VNbWC₃ [I4mm]; PET-MAD-S 1.6 (machine-learned potential); shear modulus (Hill average) 132.7 GPa; Young's modulus (Hill average) 342.1 GPa; elastic constant C11 463.0 GPa; elastic constant C12 263.3 GPa; elastic constant C13 101.8 GPa; elastic constant C33 571.7 GPa
Sc₂Te₃ [P2₁/m]; SCAN+rVV10; volume 30 Å³ per atom [expt.: Sc2Te3 (Fddd): volume = 29.41 Å³/atom (298 K, diffraction)]
YPd₆Sb [P4/mmm]; HSE06; density of states within about 0.2 eV of the Fermi level 0.366 states/eV per atom
Lu₂TeH₄ [R3̄m]; ωB97X; calculated smallest direct gap 6.680 eV
TaCo₂B₂ [I4/mmm], -0.75% biaxial strain parallel to (110); SevenNet-l3i5 (machine-learned potential); volume 10 Å³ per atom
BaScSiF [P4/nmm], -1.5% biaxial strain parallel to (100); HSE06; lowest optical phonon at the zone centre (negative if imaginary) 64.44 cm⁻¹
GeSi₅C₅Sn [P3m1], +1.6% biaxial strain parallel to (0001); GFN1-xTB (tight binding); lowest optical phonon at the zone centre (negative if imaginary) 68.24 cm⁻¹
Sr₄SeTeS₂ [Cmmm]; HSE06; density 4.172 g/cm³; mean distance to the nearest neighbour 3.107 Å; lattice constant a 8.880 Å; lattice constant b 12.56 Å; lattice constant c 4.435 Å; mean distance from Te to its 6 nearest neighbours 3.200 Å
KY₂F₇ [Cmmm]; r2SCAN (remark: doubtful); hole mass (harmonic mean over directions) 1.962 m_e
MgCdSn2As4 [I-4]; PBEsol; volume 28 Å³ per atom
In₂Al₂PSb₃ [R3m], -3% biaxial strain parallel to (0001); r2SCAN; lowest optical phonon at the zone centre (negative if imaginary) 28.14 cm⁻¹
LuGeS [P4/nmm]; HSE06; density of states within about 0.4 eV of the Fermi level 0.222 states/eV per atom
Hg2SnGeP4 [I-4]; PBEsol; elastic constant C44 46.08 GPa; Poisson's ratio (Hill average) 0.290; longitudinal speed of sound in a polycrystal 4.285 km/s; transverse speed of sound in a polycrystal 2.330 km/s; elastic Debye temperature 270.0 K
MnCN2 [P-6m2], on the lattice of FeCN2; r2SCAN; highest zone-centre vibration of the computed cell 2289 cm⁻¹; largest spin moment on one atom 4.229 μB
Pt₂CuIn [I4/mmm]; SCAN+rVV10; density of states within about 0.2 eV of the Fermi level 0.263 states/eV per atom; mean Fermi velocity 10.31 10⁵ m/s
BaCaAuAg [F4̄3m]; r2SCAN; calculated band gap 0.0 eV